Simulation summary

## trigonal LiGeSbTe$_3$ (space group P3m1)
r2SCAN+rVV10 results
mean atomic volume: 28 A^3/atom

## tetragonal Ti$_3$Ge (space group I-4)
DFT (r2SCAN) results
mean atomic volume: 17 A^3/atom

## monoclinic Zn$_6$Mo (space group C2/m)
DFT (r2SCAN) results
mean atomic volume: 14 A^3/atom

## tetragonal AlPdCaSi$_2$ (space group I-4m2)
DFT (r2SCAN) results
mean atomic volume: 18 A^3/atom

## Mn5Ni8Sn3 (space group Pm-3m)
DFT (r2SCAN) results
mean atomic volume: 13 A^3/atom

## tetragonal ReAgO$_4$ (space group I4$_1$/a)
r2SCAN+rVV10 results
mean atomic volume: 13 A^3/atom
experimental value: volume 14.18 Å³/atom (297 K, diffraction)

## GdB (space group Cmcm)
DFT (r2SCAN) results
mean atomic volume: 19 A^3/atom

## GeSb4Se4 (space group P-3m1)
r2SCAN+rVV10 results
mean atomic volume: 27 A^3/atom

## tetragonal ZnBeSi$_2$P$_4$ (space group I-4)
DFT (r2SCAN) results
mean atomic volume: 18 A^3/atom

## Pb2YSbO6 (space group C2/c)
hybrid DFT (HSE06) results
mean atomic volume: 14 A^3/atom
experimental value: volume 14.33 Å³/atom (300 K, diffraction)

## arsenopyrite-type FeAsSe
r2SCAN+rVV10 results
mean atomic volume: 16 A^3/atom

## Np2C3 (space group I-43d)
DFT (r2SCAN) results
mean atomic volume: 14 A^3/atom

## tetragonal BeZnTe$_2$ (space group P-4m2)
DFT (r2SCAN) results
mean atomic volume: 26 A^3/atom

## orthorhombic AuY$_2$Te (space group Cmcm)
r2SCAN+rVV10 results
mean atomic volume: 26 A^3/atom

## stannite SnCdCu$_2$S$_4$
hybrid DFT (HSE06) results
mean atomic volume: 22 A^3/atom

## orthorhombic As$_2$S$_5$ (space group Fdd2)
r2SCAN+rVV10 results
mean atomic volume: 28 A^3/atom

## orthorhombic CoHf$_4$ (space group Cmcm)
DFT (r2SCAN) results
mean atomic volume: 20 A^3/atom

## cubic Pb$_2$K$_2$O$_3$ (space group I2$_1$3)
DFT (r2SCAN) results
mean atomic volume: 22 A^3/atom
experimental value: volume 21.31 Å³/atom (diffraction)

## chalcopyrite GaCuS$_2$
DFT (r2SCAN) results
mean atomic volume: 19 A^3/atom
experimental value: volume 18.72 Å³/atom (diffraction)

## orthorhombic NbRuO$_4$ (space group Cmmm)
DFT (r2SCAN) results
mean atomic volume: 11 A^3/atom

## cubic Rh$_7$Ti$_4$Ge$_6$ (space group Im-3m)
DFT (r2SCAN) results
mean atomic volume: 15 A^3/atom

## cubic NbTi$_3$C$_4$ (space group Pm-3m)
DFT (r2SCAN) results
mean atomic volume: 10 A^3/atom

## orthorhombic CaHfO3 (space group Pnma)
r2SCANh results
mean atomic volume: 13 A^3/atom

## orthorhombic MnMoV$_2$B$_4$ (space group Pmm2)
DFT (r2SCAN) results
mean atomic volume: 9 A^3/atom